Computed values

beta-quartz GeO2 [P6222] by RPBE → cell volume per atom 17.4 Å^3/atom; vs experimental value: GeO2 (P42/mnm): volume 9.23 Å³/atom (diffraction)
HfVCN [R3m] by PET-MAD-S 1.6 (machine-learned potential) → lowest zone-center optical phonon frequency (negative if imaginary) 156.0 cm^-1
rhenium cobalt boride (ReCoB) [Pnma, no. 62] by GGA-PBE → unit-cell edge length a 5.608 Å, lattice parameter b 3.295 Å, unit-cell parameter c 6.486 Å; vs experimental value: a = 5.648, b = 3.221, c = 6.554 Å (diffraction, on the paper's own axes)
praseodymium cobalt arsenide (PrCo8As5) [Pmmn, no. 59] by GGA-PBE → unit-cell edge length a 3.701 Å, lattice parameter b 10.90 Å, unit-cell parameter c 9.676 Å
NbSiC2 [P3m1, no. 156], -2% isotropic strain within the (0001) plane by PET-OMAD-S (machine-learned potential) → E_strained − E_unstrained 11.07 meV per atom, avg. in-plane stress (+ = tension) -7.349 GPa
indium gallium nitride (InGaN2) [P3m1, no. 156], -1% isotropic strain within the (0001) plane by GGA-PBE → E_strained − E_unstrained 2.563 meV per atom, avg. in-plane stress (+ = tension) -2.907 GPa
Sr3BPO3 [P63/mmc, no. 194] by SevenNet-0 (machine-learned potential) → elastic stiffness constant C44 28.09 GPa, Hill-averaged Poisson ratio 0.255, longitudinal wave velocity of the polycrystalline aggregate 4.851 km/s, transverse elastic wave velocity in the polycrystal 2.784 km/s, Debye characteristic temperature from elastic data 341.4 K
Ir-Mn-Al compound Ir4Mn3Al [Im-3m, no. 229] by GGA-PBEsol → incompressibility 253 GPa